{"compound": "Mg2CdZnTeSe3", "space_group": "Pmm2", "method": "PBEsol", "E_form [eV atom⁻¹]": -0.82}
{"compound": "Y2ZnGeN4", "space_group": "I-4", "method": "TASK", "conduction-band effective mass [m_e]": 0.52}
{"compound": "NaScAg2Cl6", "space_group": "R3", "system": "+0.75% biaxial strain in the (0001) plane", "method": "r2SCAN", "calculated electronic band gap [eV]": 3.12}
{"compound": "F6TiZn", "space_group": "#225", "method": "PBEsol", "remark": "without LO-TO splitting", "highest optical phonon frequency at Γ [cm⁻¹]": 668}
{"compound": "3R-TaS2", "space_group": "R3m", "system": "-1% uniaxial strain along [0001]", "lab value": "unstrained TaS2 (Fmm2): volume = 35.06 Å³/atom (diffraction)", "method": "LDA", "cell volume per atom [Å^3/atom]": 18.1}
{"compound": "Ni2STe", "space_group": "#115", "system": "in the Cu2STe lattice", "method": "r2SCAN", "lowest zone-center optical phonon frequency (negative if imaginary) [cm⁻¹]": 86.99}
{"compound": "O1-NiO2", "space_group": "#164", "system": "+1.5% shear deformation between [11-20] and [0001]", "method": "HSE06+D3", "mean nearest-neighbour (NN) spacing [Å]": 1.846, "minimum distance from O to its nearest neighbors [Å]": 1.846, "distance from O to its farthest first-shell neighbor [Å]": 1.847}
{"compound": "N3PZn2", "space_group": "#36", "system": "(010) in-plane biaxial strain of -1%", "method": "PBEsol", "lowest zone-center optical phonon frequency (negative if imaginary) [cm⁻¹]": 127.1, "average high-frequency dielectric constant": 5.440, "polarization-averaged long-wavelength refractive index": 2.332}
{"compound": "As4In5Sb", "space_group": "#44", "method": "r²SCAN+D3(BJ)", "cell volume per atom [Å^3/atom]": 29.3}
{"compound": "zinc-blende BeO", "system": "(110) in-plane biaxial strain of +1%", "method": "PBEsol on HSE06 bands + SOC", "orientation-averaged electron mobility at 300 K [cm² V⁻¹ s⁻¹]": 794.7, "mean electron mobility in the plane of strain at 300 K [cm² V⁻¹ s⁻¹]": 822.7, "out-of-plane component of the electron mobility μn under in-plane strain (300 K) [cm² V⁻¹ s⁻¹]": 738.7}
{"compound": "Hf2Mg", "space_group": "#12", "method": "mBEEF", "electronic DOS in a window of about ±0.4 eV centered on the Fermi energy [states/eV per atom]": 0.601}
{"compound": "NaO5PZr", "space_group": "#15", "method": "LDA", "remark": "doubtful: it includes the strain energy of another functional's geometry", "E_form [eV atom⁻¹]": -3.06}
{"compound": "O5Y2Zr", "space_group": "#63", "method": "SevenNet-0 (machine-learned potential)", "cell volume per atom [Å^3/atom]": 14.5}
{"compound": "AuPtRhZr", "space_group": "#47", "method": "PBEsol", "remark": "without LO-TO splitting", "highest optical phonon frequency at Γ [cm⁻¹]": 194}
{"compound": "MgTe2Zn", "space_group": "#122", "method": "LDA", "calculated electronic band gap [eV]": 1.85}
{"compound": "MgHgZn2Te4", "space_group": "P3m1", "method": "HSE06", "cell volume per atom [Å^3/atom]": 31.8}
{"compound": "Br2ClNbO", "space_group": "#5", "method": "r²SCAN+D3(BJ)-ATM", "E_form [eV atom⁻¹]": -1.80}
{"compound": "CsIn4Br5", "space_group": "I4/m", "method": "r2SCAN", "density [g/cm^3]": 4.200, "mean nearest-neighbour (NN) spacing [Å]": 3.171, "lattice parameter along the a axis [Å]": 10.72, "unit-cell parameter c [Å]": 6.819, "mean bond length between the Br site and its 6 nearest neighbours [Å]": 3.403}
{"compound": "MoTa2V2W", "space_group": "#99", "method": "PBEsol+SOC", "calculated electronic band gap [eV]": 0.00}
{"compound": "S8TiZr3", "space_group": "#166", "method": "SCAN", "remark": "doubtful: it includes the strain energy of another functional's geometry", "formation energy referenced to the Fd-3m phases of TiS2 and ZrS2 [meV atom⁻¹]": 11.15}
{"compound": "Fe5Ru", "space_group": "#12", "method": "PBEsol+DMFT", "largest persistent d-electron local moment in the paramagnet [μB]": 2.094, "max. instantaneous d moment [μB]": 2.512}
{"compound": "AgGa3Sr2", "space_group": "#187", "method": "SevenNet-0 (machine-learned potential)", "remark": "without LO-TO splitting", "highest optical phonon frequency at Γ [cm⁻¹]": 169}
{"compound": "Cu8NiPt", "space_group": "#83", "method": "HSE06", "remark": "doubtful", "electronic DOS in a window of about ±0.2 eV centered on the Fermi energy [states/eV per atom]": 0.298}
{"compound": "NNbO", "space_group": "#12", "method": "MACE-MPA-0 (machine-learned potential)", "E_form [eV atom⁻¹]": -1.73}
{"compound": "Sr3VPO8", "space_group": "R3m", "method": "PBEsol", "hole effective mass (harmonic mean over directions) [m_e]": 2.356, "isotropic shear modulus μ (Hill approximation) [GPa]": 38.47, "Young's modulus (Voigt–Reuss–Hill average) [GPa]": 101.3, "elastic stiffness c11 [GPa]": 130.3, "elastic stiffness c12 [GPa]": 62.71}
{"compound": "AlCuMo2", "space_group": "#139", "method": "PBEsol", "basal-plane resistivity scaling figure of merit (ρ0λ) [10⁻¹⁶ Ω m²]": 7.281, "bulk resistivity × MFP, c direction [10⁻¹⁶ Ω m²]": 14.32}
{"compound": "Al3As5Ga2", "space_group": "#160", "method": "PBEsol", "cell volume per atom [Å^3/atom]": 22.8}
{"compound": "AlHfIrRu", "space_group": "#216", "system": "+1% axial strain in the [111] direction", "method": "HSE06", "cell volume per atom [Å^3/atom]": 15.1}
{"compound": "Ge3Lu4S4Si", "space_group": "#121", "method": "optB86b-vdW", "remark": "doubtful: it includes the strain energy of another functional's geometry", "formation energy referenced to the P4/nmm phases of LuGeS and LuSiS [meV atom⁻¹]": 3.935}
{"compound": "B4NbTa2Zr", "space_group": "#25", "method": "PBEsol", "cell volume per atom [Å^3/atom]": 11.6}
{"compound": "CoFePt2", "space_group": "#123", "method": "PBEsol", "cell volume per atom [Å^3/atom]": 13.2}
{"compound": "In3Ga2As4Sb", "space_group": "R3m", "method": "r2SCAN", "remark": "doubtful", "lattice contribution to the c-axis thermal conductivity at 300 K [W/mK]": 5.960}